| Crystal | Symmetry | System | Functional | Remark | Result | experiment |
|---|---|---|---|---|---|---|
| cubic CaMgGe | F-43m, #216 | - | PET-OMAD-S (machine-learned potential) | - | formation energy -0.5 eV per atom | - |
| cubic RuGaGe | F-43m, #216 | - | HSE06 | - | average volume per atom 17 A^3/atom | - |
| Co2VSi3 | P-4m2 | - | PBEsol | without LO-TO splitting | ω_max(Γ) 400 1/cm | - |
| CuAu-ordered GaAlN2 | P-4m2 | +2.25% shear strain between [100] and [001] | MACE-MPA-0 (machine-learned potential) | - | energy difference ΔE with respect to the unstrained lattice 2.766 meV per atom; τ 3.547 GPa | - |
| orthorhombic GaBAsSb | Pmm2, #25 | external pressure of 1.5 GPa | r2SCAN | - | a-axis lattice constant 3.783 Å; length of lattice vector b 3.827 Å; c 5.567 Å; mass per unit volume 5.711 g cm⁻³; ⟨d_NN⟩ 2.278 Å; smallest first-neighbour distance of antimony 2.297 Å | - |
| orthorhombic PbSnSe2 | Pmmn, #59 | - | HSE06 | - | theoretical E_g 0.2 eV | - |
| tetragonal EuCoGe3 | I4mm, #107 | - | r2SCAN | - | formation energy -0.5 eV per atom | - |
| 4H-SiC | P6_3mc, #186 | (0001)-plane biaxial strain: -1.2% | HSE06 | - | theoretical E_g 3.1 eV | unstrained SiC (4H polytype, P63mc): band gap = 3.26 eV |
| B2 RuAl | Pm-3m | +1.5% shear strain between [001] and [110] | r2SCAN | without LO-TO splitting | ω_max(Γ) 334 1/cm | - |
| hexagonal Ti6PdSb2 | P-62m, #189 | - | PBEsol | - | softest optical mode frequency at q = 0 (negative if unstable) 103.9 1/cm; phonon contribution to the basal-plane electrical resistivity at 300 K 190.0 μΩ cm; phonon contribution to the c-axis resistivity at 300 K 25.65 μΩ cm; λ_e-ph 0.413; electron mean free path at 300 K 2.908 nm | - |
| rhombohedral InGaZnO4 | R3m, #160 | ε_biax = -3% in the (11-20) plane, all other strains zero | r2SCAN | - | energy difference ΔE with respect to the unstrained lattice 28.75 meV per atom; average in-plane stress (σ_xx + σ_yy)/2 (tensile > 0) -13.62 GPa | - |
| hexagonal MnAl2Si | P6_3/mmc, #194 | - | HSE06 | - | theoretical E_g 0.0 eV | - |
| cooperite (PtS) | - | (110)-plane biaxial strain: -1.6% | PET-OMat-S (machine-learned potential) | without LO-TO splitting | ω_max(Γ) 463 1/cm | - |
| Sr2AlNbO6 | I4/m | - | HSE06+BSE | - | electron–hole binding energy of the lowest direct excitonic state 0.749 eV; n_BSE(589 nm) 2.193 | - |
| tetragonal Ca2IrH5 | I4mm, #107 | constrained to the Sr2IrH5 lattice | HSE06 | - | theoretical E_g 1.6 eV | - |
| Ti3W2Si2C7 | R3m | - | PBEsol | - | N(E) within ~0.4 eV of E_F 0.276 states/eV per atom | - |
| GeGaSbS | P3m1 | - | r²SCAN+D3(BJ) | - | average volume per atom 26 A^3/atom | - |
| monoclinic HfSe3 | P2_1/m, #11 | +1.5% axial strain in the [010] direction | HISS | - | theoretical direct band gap 1.782 eV | - |
| CaH2 | Fm-3m | - | PET-OMAD-S (machine-learned potential) | - | Hill-averaged shear modulus G_H 32.98 GPa; E_VRH 79.88 GPa; total-energy difference E − E_Pnma 27.81 meV per atom; VRH Poisson's ratio 0.211; longitudinal wave velocity of the polycrystalline aggregate 7.018 km/s; S-wave velocity of the polycrystalline material 4.247 km/s | - |
| monoclinic Ga4AlP3NSb | Cm, #8 | - | PBEsol | - | highest Γ-point phonon frequency of the simulation cell 659.4 1/cm | - |
| GaGeTe | C2/m | +1.5% uniaxial strain along [100] | rVV10 | doubtful: it relaxed to a cell whose proportions differ from the given one's by over 8% | average volume per atom 29 A^3/atom | - |
| tetragonal Cs2Mg2PBi | P4mm, #99 | - | HSE06 | - | theoretical direct band gap 1.399 eV | - |
| orthorhombic WMoIrCo | Pmmm, #47 | (001)-plane biaxial strain: +1.2% | r²SCAN+SOC | - | average volume per atom 14 A^3/atom | - |
| rhombohedral La4Mg3Ga | R-3m, #166 | +1.5% axial strain in the [1-100] direction | r2SCAN | without LO-TO splitting | ω_max(Γ) 204 1/cm | - |
| trigonal Fe2Co3Sn | P-3m1, #164 | - | HSE06 | - | K_0 162 GPa | - |
| hexagonal TaRuCo | P6_3/mmc, #194 | external pressure of 3 GPa | HSE06 | - | softest optical mode frequency at q = 0 (negative if unstable) 98.88 1/cm | - |
| tetragonal LaAuGa6 | P4/mmm, #123 | external pressure of 5 GPa | HSE06 | - | theoretical E_g 0.0 eV | - |
| orthorhombic SnSi2Ge3 | Imm2, #44 | - | PBEsol | without LO-TO splitting | ω_max(Γ) 396 1/cm | - |
| orthorhombic TiZrW2N4 | Amm2, #38 | - | HSE06 | - | N(E) within ~0.2 eV of E_F 0.055 states/eV per atom | - |
| trigonal Ba2ZnF6 | P-3m1, #164 | under uniaxial strain of +1.5% in the [0001] direction, other dimensions fixed | r2SCAN | - | energy difference ΔE with respect to the unstrained lattice 1.214 meV per atom; σ_uniaxial (tensile > 0) 1.751 GPa | - |
| monoclinic AgCdAlS3 | Cm, #8 | - | HSE06 | - | average volume per atom 23 A^3/atom | - |
| cubic Sr3PBr3 | Pm-3m, #221 | constrained to the Ca3PBr3 lattice | PBEsol | doubtful: two programs disagree under PBEsol | long-wavelength refractive index n_∞ averaged over polarisation directions 2.472 | - |